Computed values

When CaMoO4 (tetragonal scheelite, I41/a) is measured, the band gap is 4.5 eV (single crystal, optical absorption).
Q: What does B3PW91 give for CaMoO4 (P4/nbm)?
A: The calculated smallest direct gap is 4.841 eV and the median energy of the optical transitions is 9.460 eV.

Task: estimate the HSE06 hybrid DFT result for SrPdAs (P-6m2) (on the lattice of BaPdAs).
Answer: density of states within about 0.2 eV of the Fermi level 0.371 states/eV per atom and mean Fermi velocity 7.580 10⁵ m/s

Task: estimate the DFT (PBEsol) result for MnAl (P4/mmm) ([001] axis strained uniaxially by -0.75%).
Answer: volume 12.7 Å³/atom

Q: What does DFT (PBEsol) give for Ru7Mo3 (P-6m2) (at the lattice parameters of Ru7Co3)?
A: The mean distance to the nearest neighbour is 2.549 Å and the mean distance from the Mo site to its 12 nearest neighbours is 2.616 Å.

Q: What does HSE06 hybrid DFT give for PtF4 (I41md) (+0.75% uniaxial strain along [110])?
A: The calculated band gap is 3.38 eV.

Q: What does PET-OMat-S+D3(BJ) (machine-learned potential) give for C3H12AlN (R3m) (P = 2 GPa)?
A: The volume is 8.1 Å³/atom.

Q: What does r²SCAN+D3(BJ) give for Mg5Zr4 (I4/mmm)?
A: The density of states within about 0.2 eV of the Fermi level is 0.602 states/eV per atom.

Task: estimate the B1WC result for In2Al3As4Bi (I-4m2).
Answer: calculated band gap 0.94 eV

Q: What does WC give for CrBO4 (I-4)?
A: The largest spin moment on one atom is 0.945 μB.

Q: What does DFT-LDA give for HgBiP (R3m)?
A: The volume is 25.1 Å³/atom.

Q: What does r2SCAN meta-GGA give for La2AgGa (Fm-3m)?
A: The elastic constant C44 is 25.17 GPa, the Poisson's ratio (Hill average) is 0.340, the longitudinal speed of sound in a polycrystal is 3.429 km/s, the transverse speed of sound in a polycrystal is 1.690 km/s and the elastic Debye temperature is 187.0 K.

Experimentally, TaRu (Pm-3m) at ambient pressure has a volume of 16.19 Å³/atom (diffraction).
Task: estimate the DFT-LDA result for CsCl-type TaRu (P = 4.5 GPa).
Answer: volume 15.0 Å³/atom

Q: What does HISS give for LaMoO4 (I41/amd)?
A: The net moment is 0.17 μB/atom.

Q: What does PET-OMat-S (machine-learned potential) give for SrB6 (Pm-3m) (-2.25% uniaxial strain along [110]) (remark: without LO-TO splitting)?
A: The top optical phonon is 1207 cm-1.

Q: What does optB88-vdW give for Bi4SSeTe4 (Cm)?
A: The volume is 33.7 Å³/atom.

Task: estimate the WC result for BaPb5 (P6/mmm).
Answer: density of states within about 0.2 eV of the Fermi level 0.481 states/eV per atom

Task: estimate the optB88-vdW result for Cs2RbRuF6 (I4/m).
Answer: calculated band gap 0.00 eV

Task: estimate the DFT (PBEsol) result for BaSnHf2O6 (Pmm2) (remark: doubtful).
Answer: hole mass (harmonic mean over directions) 2.302 m_e

Q: What does CAM-B3LYP give for beta-CuGaO2 ([001] axis strained uniaxially by -2.4%)?
A: The onset of strong absorption (10 per μm) is 4.587 eV, the reflectance at 589 nm is 9.520 %, the refractive index at 589 nm is 1.892, the extinction coefficient at 589 nm is 0.000, the refractive index at 193 nm is 2.064 and the extinction coefficient at 193 nm is 0.438.

Q: What does rev-vdW-DF2 give for Cu2SnGeS6 (R3)?
A: The density of states within about 0.2 eV of the Fermi level is 0.659 states/eV per atom.

Task: estimate the HSE06+D3 result for HfZrTiSe6 (Cm).
Answer: shortest distance from Zr to its first shell of neighbours 2.656 Å and longest distance from Zr to its first shell of neighbours 2.694 Å

Task: estimate the DFT (PBEsol) result for SrAg2AuGa4 (I4/mmm).
Answer: calculated band gap 0.00 eV

Q: What does HSE06 hybrid DFT give for Zr3Ga2 (P4/mbm)?
A: The density of states within about 0.2 eV of the Fermi level is 0.861 states/eV per atom.

Task: estimate the HLE16 result for C5H5BrClN (Pca21) (at 2 GPa).
Answer: mean electron mass 5.17 m_e

Q: What does DFT (PBEsol) give for Sr2IrPtGa4 (Amm2)?
A: The volume is 21.1 Å³/atom.

Task: estimate the DFT (PBEsol) result for Mg2Cd2ZnS5 (P1) (P1 ordering, 55% unlike pairs).
Answer: volume 22.7 Å³/atom

Task: estimate the SevenNet-l3i5+D3(BJ) (machine-learned potential) result for CdSn2ZnO4 (Imm2).
Answer: volume 16.5 Å³/atom

Task: estimate the r2SCAN meta-GGA result for Cd4Sn2S3Se3 (Cm).
Answer: density of states within about 0.4 eV of the Fermi level 0.112 states/eV per atom, shear modulus (Hill average) 28.45 GPa, Young's modulus (Hill average) 74.25 GPa, Poisson's ratio (Hill average) 0.305, longitudinal speed of sound in a polycrystal 4.065 km/s and transverse speed of sound in a polycrystal 2.153 km/s

Task: estimate the r2SCAN meta-GGA result for HfFe4Pd (F-43m).
Answer: net moment 1.60 μB/atom

Q: What does PET-OMat-S (machine-learned potential) give for Sc3In3Sb2S4 (P-1) (remark: without LO-TO splitting)?
A: The top optical phonon is 293 cm-1.

Measurements on unstrained BiOBr (P4/nmm) find an optical gap of 2.84 eV (Tauc plot).
Q: What does PBEsol+D3(BJ) give for tetragonal BiOBr (biaxially strained by -3% in the (001) plane)?
A: The calculated band gap is 2.46 eV.

Task: estimate the r²SCAN+D3(BJ) result for SrCaCd2O4 (I4/mmm) (remark: doubtful: it includes the strain energy of another functional's geometry).
Answer: energy of formation -1.98 eV/atom